{"formula": "fluorite-type MgF2", "sg": "Fm-3m", "case": "at 8 GPa", "measured": "MgF2 (P42/mnm) at ambient pressure: band gap = 12.4 eV (reflectance)", "xc": "PBE+D4", "computed minimum direct band gap [eV]": 7.223}
{"formula": "ordered GaP0.5As0.5", "sg": "P3m1", "xc": "CHGNet 0.3.0 (machine-learned potential)", "volume [Å³ per atom]": 22.1}
{"formula": "TiSn3S8", "case": "2D form, on the lattice of ZrSn3S8", "xc": "r2SCAN", "computed minimum direct band gap [eV]": 1.295}
{"formula": "CsCl-type LaZn", "sg": "Pm-3m", "case": "-3% biaxial strain in the (111) plane, other dimensions held", "xc": "PBE", "lowest Γ-point phonon frequency excluding acoustic modes (imaginary reported as negative) [cm^-1]": 116.6}
{"formula": "CuFe7C2", "sg": "P4/mmm", "xc": "AM05", "net spin moment [μB per atom]": 1.35}
{"formula": "MgGeAs2", "sg": "I-42d", "xc": "PBEsol", "hole conductivity effective mass (directional harmonic mean) [m_e]": 0.132, "shear modulus (VRH average) [GPa]": 24.87, "modulus of elasticity (Hill average) [GPa]": 65.17, "elastic constant C11 [GPa]": 85.83, "elastic constant C12 [GPa]": 43.86}
{"formula": "AuCs", "sg": "Pm-3m", "measured": "optical gap = 2.6 eV (optical absorption)", "xc": "MS2", "computed VBM–CBM gap [eV]": 0.96}
{"formula": "ordered Ge0.5Si2.5N4", "sg": "Pm", "case": "+1.5% uniaxial strain along [010]", "xc": "GFN1-xTB (tight binding)", "hole conductivity effective mass (directional harmonic mean) [m_e]": 1.801, "E(ε) − E(0) [meV atom⁻¹]": 2.484, "applied uniaxial stress (σ > 0 for tension) [GPa]": 4.559}
{"formula": "Pt2GeSi", "sg": "Pmc21", "xc": "PBE", "ρ [g/cm³]": 12.62, "⟨dNN⟩ [angstrom]": 2.450, "length of lattice vector a [angstrom]": 3.699, "lattice constant b [angstrom]": 6.080, "c-axis lattice parameter [angstrom]": 5.743, "average distance from the Pt site to its 10 nearest neighbors [angstrom]": 2.738}
{"formula": "HfZrSiGe", "sg": "Pm", "case": "+2% biaxial strain in the (001) plane", "xc": "r2SCAN", "length of lattice vector a [angstrom]": 5.426, "lattice constant b [angstrom]": 3.859, "c-axis lattice parameter [angstrom]": 7.455, "ρ [g/cm³]": 8.455, "⟨dNN⟩ [angstrom]": 2.647, "minimum first-shell coordination distance d_min of Zr [angstrom]": 2.740}
{"formula": "Sn2Ge3Si7", "sg": "P3m1", "xc": "rSCAN", "DOS within ~0.4 eV of EF [states/eV per atom]": 0.094}
{"formula": "hcp Zn", "sg": "P63/mmc", "case": "-2% uniaxial strain along [0001]", "xc": "r2SCAN", "lowest Γ-point phonon frequency excluding acoustic modes (imaginary reported as negative) [cm^-1]": 82.48}
{"formula": "bixbyite In2O3", "sg": "Ia-3", "case": "-3% biaxial strain in the (001) plane, other dimensions held", "xc": "r2SCAN", "remark": "doubtful", "hole conductivity effective mass (directional harmonic mean) [m_e]": 3.067}
{"formula": "Sr2RuNbO6", "sg": "P4/mmm", "case": "+1% uniaxial strain along [001]", "xc": "SevenNet-0 (machine-learned potential)", "E(ε) − E(0) [meV atom⁻¹]": 0.772, "applied uniaxial stress (σ > 0 for tension) [GPa]": 1.879}
{"formula": "MnFe2Co2Ni7", "sg": "Amm2", "xc": "PBEsol", "DOS within ~0.4 eV of EF [states/eV per atom]": 0.914, "spin polarization P close to the Fermi level [%]": -25.73, "max. atomic spin moment ms [μ_B]": 3.009}
{"formula": "InCr2FeO4F4", "case": "2D form", "xc": "PBE", "remark": "not the ground state", "net spin moment [μB per atom]": 0.88}